First-principles data

At the r²SCAN+D4 level, full-Heusler Co₂TiGa shows a volume of 12.2 Å³ per atom. As measured, it has a volume of 12.50 Å³/atom (diffraction).
At the vdW-DF3-opt2 level, alpha-iron(III) oxide shows an E_form of -1.46 eV/atom. Measurements on it find a formation enthalpy of -823 kJ/mol (298 K).
At the PBE+D3 level, La3CuO2S3 (space group Pnma) shows an E_form of -2.50 eV/atom.
At the HLE17 level, LuCd₄O(BO₃)₃ (space group Cm) (single point on the r2SCAN geometry) shows a calculated Eg (direct) of 3.37 eV.
According to r²SCANh, K₃CdB₅O₁₀ (space group P2₁/c) has a volume of 13.4 Å³ per atom. In experiments on it, the volume is 13.75 Å³/atom (296 K, diffraction).
According to DFT-HSE06, rhombohedral CsGeBr3 (space group R3m) has an E_form of -1.20 eV/atom.
At the HSEsol level, Tl6SI4 (space group P4/mnc) shows a lattice parameter a of 9.113 angstrom and a cell parameter along the c axis of 9.686 angstrom. Measurements on it find a = 9.176, c = 9.588 Å (293 K, diffraction).
According to optB88-vdW, ScAu (space group Pm-3m) has a lattice parameter a of 3.391 angstrom. When it is measured, a = 3.369 Å (experimental lattice constant quoted from earlier work).
At the G₀W₀@r²SCAN, plus r²SCAN's shift by spin-orbit coupling level, antifluorite sodium selenide (structure relaxed with r2SCAN+rVV10) shows a calculated Eg (direct) of 4.11 eV.
According to r²SCANh, BaGd2CuO5 (space group Pnma) has a calculated band gap of 2.93 eV.
At the revPBE level, HfPtSn (space group F-43m) shows a volume of 22.0 Å³ per atom. Experiment gives it a volume of 20.94 Å³/atom (diffraction).
According to LAK, Tl2BiP2S7 (space group C2/c) has an E_form of -0.52 eV/atom.
At the an optimally tuned hybrid with spin-orbit coupling level, thallium lead iodide (space group Cmcm) (structure relaxed with r2SCAN+rVV10) shows a calculated Eg (direct) of 2.51 eV. Experimentally, it has a band gap of 2.3 eV.
At the r²SCAN0 level, TbInO3 (space group P63cm) (remark: 4f levels left out) shows a calculated Eg (direct) of 4.94 eV.
At the BLYP level, osmium digermanide (space group C2/m) shows a volume of 17.1 Å³ per atom.
At the DFT-PBEsol level, green phase Y211 shows a calculated Eg (direct) of 0.78 eV.
According to DFT-r2SCAN, Zr₂Co (space group I4/mcm) has a volume of 18.5 Å³ per atom. As measured, it has a volume of 18.62 Å³/atom (diffraction).
At the DFT-PBE level, LuRh₂ Laves phase shows a net magnetization of 0.00 μ_B/atom.
According to r²SCAN0, NaCl-type lanthanum monosulfide (remark: the same as its TO mode, since it is a metal in this method) has a longitudinal-optical (LO) phonon frequency at the Brillouin zone center of 267 cm⁻¹.
At the PBE+D3 level, calcium metavanadate (space group C2/m) shows a lattice parameter a of 9.937 angstrom, a length of lattice vector b of 3.645 angstrom, a cell parameter along the c axis of 7.154 angstrom and a crystallographic angle β of 104.37 °. Measurements on it find a = 10.063, b = 3.674, c = 7.04 Å (powder, synchrotron X-ray diffraction, on the paper's own axes).
At the HSE06+D3 level, θ-CuAl2 (space group I4/mcm) shows a lattice parameter a of 5.898 angstrom and a cell parameter along the c axis of 4.819 angstrom. Experimentally, it has a = 6.066, c = 4.874 Å (θ (tetragonal)).
According to BLYP, tolbachite (cupric chloride) (remark: it relaxed far from the starting structure; in its own antiferromagnetic order) has a net magnetization of 0.00 μ_B/atom.
At the PET-OMATPES (a learned potential that was trained on r²SCAN), at its own relaxed structure and not DFT's level, L12 Mn3Ir (space group Pm-3m) shows a volume of 13.9 Å³ per atom.
At the RPA level, cotunnite-type strontium hydride (space group Pnma) (single point on the r2SCAN geometry) shows an E_form of -0.65 eV/atom. Experiment gives it a formation enthalpy of -180.3 kJ/mol (298 K, standard enthalpy quoted from the National Bureau of Standards tables).
According to r²SCANh, cubic spinel zinc gallate (remark: the highest of several) has a longitudinal-optical (LO) phonon frequency at the Brillouin zone center of 684 cm⁻¹.
At the PET-OMat (a learned potential that was trained on PBE), at its own relaxed structure and not DFT's level, Heusler Pd₂MnSn shows a volume of 16.6 Å³ per atom. When it is measured, the volume is 16.25 Å³/atom (diffraction).
According to RPBE, LTB (space group I4₁cd) (remark: it relaxed far from the starting structure) has an elastic stiffness constant C33 of 42.2 GPa, an elastic stiffness constant C44 of 53.6 GPa and an elastic stiffness constant C66 of 52.9 GPa. When it is measured, the C33 is 56.8 GPa (tetragonal (4mm), single crystal), the C44 is 57.3 GPa (tetragonal) and the C66 is 46.4 GPa (tetragonal).
At the r²SCAN+rVV10 level, K2Zn(CN)4 (space group Fd-3m) shows an elastic stiffness constant C33 of 27.8 GPa, an elastic stiffness constant C44 of 3.0 GPa and an elastic stiffness constant C66 of 3.0 GPa.
According to revTPSS, B3 aluminium phosphide (remark: without LO-TO splitting) has a highest-frequency Γ mode without LO–TO splitting of 431 cm⁻¹. In experiments on it, the zone-centre TO phonon is 54.62 meV (zincblende, 300 K).
According to revTPSS, cubic calcium titanium oxide has a lattice parameter a of 3.865 angstrom. Experiment gives it a = 3.85 Å (cubic perovskite, pseudocubic).
According to r²SCAN+D3, fluorite-type strontium chloride has a lattice parameter a of 6.955 angstrom. Measurements on it find a = 6.98 Å (C1 (fluorite or antifluorite type)).
At the BEEF-vdW level, T′-Nd2CuO4 (space group I4/mmm) (remark: 4f moments left out) shows a spin magnetic moment μS on the copper atom of 0.07 μB. As measured, it has an ordered moment of 0.46 μB (for Cu, neutron scattering).